Simulation summary

r²SCAN predicts that Y2Pb5Sn (space group Pmmm) has a volume of 28.4 Å³ per atom. r2SCAN+rVV10 predicts that InHf2N3 (space group R-3m) has a volume of 14.1 Å³ per atom. r2SCAN+rVV10 predicts that BaZnB2O5 (space group C2) has a volume of 12.9 Å³ per atom. r2SCAN+rVV10 predicts that ordered Rb0.5Na0.5CdSb (space group P-3m1) has a volume of 30.4 Å³ per atom. r²SCAN gives LiCu3Te2 (space group R-3m) a volume of 18.6 Å³ per atom. r²SCAN gives PaZr (space group Pnma) a volume of 23.9 Å³ per atom. r²SCAN predicts that WOsB4 (space group P-6m2) has a volume of 9.2 Å³ per atom. r²SCAN gives K5BiMoO4 (space group P-1) a volume of 26.4 Å³ per atom. r2SCAN+rVV10 predicts that Lu2ZrSb2 (space group Pnma) has a volume of 25.6 Å³ per atom. r²SCAN gives LiMoO2(PO4) (space group P1) a volume of 11.1 Å³ per atom. Experiment gives LiMoO2(PO4) (P21/c) a volume of 12.47 Å³/atom (293 K, diffraction). r²SCAN gives CaBe2N2 (space group I4/mcm) a volume of 10.5 Å³ per atom. Experiment gives it a volume of 10.64 Å³/atom (diffraction). r2SCAN+rVV10 gives orthorhombic As2O5 a volume of 12.1 Å³ per atom. Experiment gives As2O5 (P212121) a volume of 12.07 Å³/atom (diffraction). r²SCAN gives Ni2Zn2Al (space group I4/mmm) a volume of 12.1 Å³ per atom. optB86b-vdW predicts that ordered InTeBr0.5Cl0.5 (space group Pm) has a volume of 34.5 Å³ per atom. r²SCAN gives CaAl2N2 (space group P63/mmc) a volume of 12.8 Å³ per atom. r²SCAN predicts that RePtB (space group R-3m) has a volume of 12.1 Å³ per atom.